Calculated properties

Compound  Space group  Case  measured  Method  Remark  Atomic volume [Å3/atom]
TaNb$_2$Si$_3$Ge$_3$  C2, #5  -  -  r2SCAN+SOC  -  15.3
Co5Ge3  Cmmm  -  -  r²SCAN  doubtful  11.6
Pt2CuAl4  I4/mmm  -  -  OFR2  -  14.8
layered LiCrO$_2$  -  uniaxial strain ε = +0.8% along [0001]  unstrained LiCrO2 (R-3m): volume 8.76 Å³/atom (diffraction)  MACE-MPA-0 (machine-learned potential)  not the ground state  9.3
Y$_2$CoPd$_3$  R-3m, #166  -  -  MACE-MPA-0 (machine-learned potential)  -  18.5
La$_3$YSc$_2$O$_6$  C2/m, #12  uniaxial strain ε = -0.5% along [001]  -  r²SCAN  -  19.9
SnTaMoS6  P3m1  at 4.5 GPa  -  LDA  -  17.3
ZrTaPt$_8$  Cmmm, #65  -  -  HSE06  -  15.8
Cu$_2$CdHfSe$_4$  Fmm2, #42  -  -  r²SCAN  -  24.3
Cs$_2$KRbMg$_2$Cd$_2$Sb$_4$  Fmm2, #42  -  -  PET-OMAD-S (machine-learned potential)  -  33.8
BeCdHgS$_3$  P3m1, #156  -  -  HSE06  -  21.8
Ga$_2$NAs  R3m, #160  +0.8% (0001) biaxial strain  -  LDA  -  16.6